DFT results

With PBE+D3(BJ), we obtain for WMoSe2Te2 [P-6m2] (remark: without LO-TO splitting) a top optical phonon of 336 cm-1.

With r2SCAN meta-GGA, we obtain for lutetium orthotantalate [R-3m] (remark: without LO-TO splitting) a top optical phonon of 720 cm-1.

With SevenNet-l3i5 (machine-learned potential), we obtain for La2PbZrO6 [R-3] (remark: without LO-TO splitting) a top optical phonon of 611 cm-1.

Calculations on InGaAsSb [Pmm2] (cell parameters taken from InAlAsSb) with DFT (PBEsol) (remark: without LO-TO splitting) yield a top optical phonon of 222 cm-1.

With PET-OMat-S (machine-learned potential), we obtain for Sc3YN [Pm-3m] (remark: without LO-TO splitting) a top optical phonon of 268 cm-1.

With DFT (PBEsol), we obtain for a 2D form of GeBi2Te4 (under an in-plane biaxial strain of +0.8%) (remark: without LO-TO splitting) a top optical phonon of 176 cm-1.

Calculations on InGaMgO4 [R3m] (+1.5% (0001) biaxial strain) with DFT (PBEsol) (remark: without LO-TO splitting) yield a top optical phonon of 645 cm-1.

Calculations on NbMoIr3Co3 [Pm] with MACE-MPA-0 (machine-learned potential) (remark: without LO-TO splitting) yield a top optical phonon of 218 cm-1.

Calculations on sinoite (disilicon dinitride oxide) (+3% (100) biaxial strain) with DFT (PBEsol) (remark: without LO-TO splitting) yield a top optical phonon of 1072 cm-1.

With DFT (PBEsol), we obtain for Cu2Al2S3Se [C2] (remark: without LO-TO splitting) a top optical phonon of 431 cm-1.

Calculations on TiZr3O8 [C222] with MACE-MPA-0+D3(BJ) (machine-learned potential) (remark: without LO-TO splitting) yield a top optical phonon of 755 cm-1.

With SevenNet-l3i5 (machine-learned potential), we obtain for Pb2ZrNbO6 [Pmm2] (remark: without LO-TO splitting) a top optical phonon of 600 cm-1.

With MACE-MPA-0 (machine-learned potential), we obtain for Fe3CoNi8 [P2/m] (remark: without LO-TO splitting) a top optical phonon of 264 cm-1.

In experiments on unstrained TaP (non-centrosymmetric body-centred tetragonal (NbAs type), I41md), the highest zone-centre phonon is 410.9 cm⁻¹ (single crystal, 300 K, polarized micro-Raman). With DFT (PBE), we obtain for tantalum monophosphide [P-6m2] (-1.2% (0001) biaxial strain) (remark: without LO-TO splitting) a top optical phonon of 360 cm-1.

Calculations on Li2Sc2SiGe3O12 [P1] with rigid-ion Morse (force field) (remark: without LO-TO splitting) yield a top optical phonon of 1044 cm-1.

Calculations on Ga4Sb3Bi [P-4m2] with PBE+D4 (remark: without LO-TO splitting) yield a top optical phonon of 251 cm-1.

Calculations on TiSbSe2Te2 [Pm] with MACE-MPA-0 (machine-learned potential) (remark: without LO-TO splitting) yield a top optical phonon of 236 cm-1.

With MACE-MPA-0 (machine-learned potential), we obtain for SnGe2O6 [C222] (remark: without LO-TO splitting) a top optical phonon of 906 cm-1.

Calculations on BAlAs2 [P-3m1] with optB88-vdW (remark: without LO-TO splitting) yield a top optical phonon of 250 cm-1.

When SiC (3-layer polytype, F-43m) is measured, the highest zone-centre phonon is 795 cm⁻¹ (Raman). With PET-OMAD-S (machine-learned potential), we obtain for carborundum [R-3m] (remark: without LO-TO splitting) a top optical phonon of 951 cm-1.

With DFT (PBE), we obtain for MoTiS4 [Cmmm] (remark: without LO-TO splitting) a top optical phonon of 421 cm-1.

Experimentally, CsO2 (I4/mmm) at ambient pressure has a highest zone-centre phonon of 1134 cm⁻¹ (powder, 295 K, Raman). Calculations on tetragonal caesium superoxide (at a pressure of 2 GPa) with DFT-LDA (remark: without LO-TO splitting) yield a top optical phonon of 1214 cm-1.

With PET-OMat-S (machine-learned potential), we obtain for a sheet of Ga2TeSe (+2% uniaxial strain along a shortest lattice vector) (remark: without LO-TO splitting) a top optical phonon of 274 cm-1.

With DFT (PBEsol), we obtain for SnSiO4 [Cmmm] (-2% (001) biaxial strain) (remark: without LO-TO splitting) a top optical phonon of 868 cm-1.

In experiments on TiO2 (rutile, P42/mnm), the highest zone-centre phonon is 826 cm⁻¹ (B2g, highest Raman-active mode). With PET-OMAD-S (machine-learned potential), we obtain for titanium(IV) oxide [P3_221] (remark: without LO-TO splitting) a top optical phonon of 967 cm-1.

In the lab, MgO (rocksalt, Fm-3m) shows a highest zone-centre phonon of 396 cm⁻¹ (single crystal, 300 K, infrared spectroscopic ellipsometry). Calculations on wurtzite MgO [P63mc] with PBE+D3(BJ) (remark: without LO-TO splitting) yield a top optical phonon of 528 cm-1.

With PET-OMat-S (machine-learned potential), we obtain for Hf2WNbO8 [Cmmm] (remark: without LO-TO splitting) a top optical phonon of 771 cm-1.

Calculations on InGaSSe [P-6m2] (uniaxially strained by -2% along [0001]) with SevenNet-0+D3(BJ) (machine-learned potential) (remark: without LO-TO splitting) yield a top optical phonon of 278 cm-1.

Measurements on unstrained SiO2 (P42/mnm) find a highest zone-centre phonon of 966.2 cm⁻¹ (Raman). Calculations on orthorhombic tridymite (silicon(IV) oxide) [C222_1] (uniaxially strained by -0.8% along [100]) with SevenNet-l3i5+D3(BJ) (machine-learned potential) (remark: without LO-TO splitting) yield a top optical phonon of 1216 cm-1.

Calculations on Hg5S4Te [I-4m2] with PET-OMat-S (machine-learned potential) (remark: without LO-TO splitting) yield a top optical phonon of 239 cm-1.

With PET-OMat-S (machine-learned potential), we obtain for Y2Al5GaN8 [P4/mmm] (cell parameters taken from Y2Sc5GaN8) (remark: without LO-TO splitting) a top optical phonon of 597 cm-1.

Calculations on Pt4Zn3Ge3 [P2/m] with PET-OMAD-S (machine-learned potential) (remark: without LO-TO splitting) yield a top optical phonon of 238 cm-1.